Calculated properties

formula, symmetry, system, functional, remark, result, experiment
GeSi2O6, C2, "neutral Si vacancy, 36-atom cell, from the pure elements", DFT-PBEsol, -, E_f 15.82 eV, -
Cu2SnS3, Cc, "(010) surface, 17.2 Å film", DFT (LDA), doubtful: it includes the strain energy of another functional's geometry, surface energy σ 0.65 J/m^2, -
C15 ZrW₂, -, "neutral W vacancy, 24-atom cell", DFT-r2SCAN, -, density of states within about 0.4 eV of the Fermi energy 0.696 states/eV per atom, -
Br6 Mg1 Pb2, "P3̄1m, trigonal", -, PET-MAD-S 1.6+D3(BJ) (machine-learned potential), -, bulk modulus B_0 33 GPa, -
ordered Ba₀.₅Sr₀.₅FI, "P2₁/m, monoclinic", "(010) face, 4.6 Å film", DFT-PBE, doubtful: it includes the strain energy of another functional's geometry, surface energy σ 0.25 J/m^2, -
stishovite (SiO2), P42/mnm, "(001) surface, 8.0 Å film", PBEsol0, -, theoretical E_g 5.25 eV, "bulk SiO2 (P42/mnm): optical gap = 8.75 eV (single crystal, 290 K, optical absorption threshold)"
Ge1 O6 Ti2, "C2, monoclinic", -, r²SCAN+rVV10, doubtful: it includes the strain energy of another functional's geometry, ΔH_mix relative to GeO₂ (P3221) and TiO₂ (P3221) 3.743 meV/atom, -
Cd1 Cl6 Ti1, -, sheet, DFT-r2SCAN, -, ionization energy 8.16 eV, -
NiWO4, P2/c, "(001) surface, 9.9 Å film", LAK, -, ionization energy 7.90 eV, -
ordered TiCl₁.₅Br₁.₅, "Cm, monoclinic", "sheet, 2 layers", optB88-vdW, -, net spin moment 0.25 μ_B/atom, -
As3 B3 Ga1 Sb1, "Pmm2, orthorhombic", "Sn on the B site (site 2 of 3), 1 in 12", DFT-PBEsol, -, a-axis lattice constant 3.702 Å; unit cell dimension b 3.608 Å; lattice parameter c 10.46 Å; average distance from the impurity site to the 4 nearest atoms 2.692 Å; change in cell volume per atom 4.228 %, -
Ge3 Ti5, "P6₃/mcm, hexagonal", "neutral C interstitial, 32-atom cell, Ti-rich", PW91, doubtful: it includes the strain energy of another functional's geometry, E_f -2.30 eV, -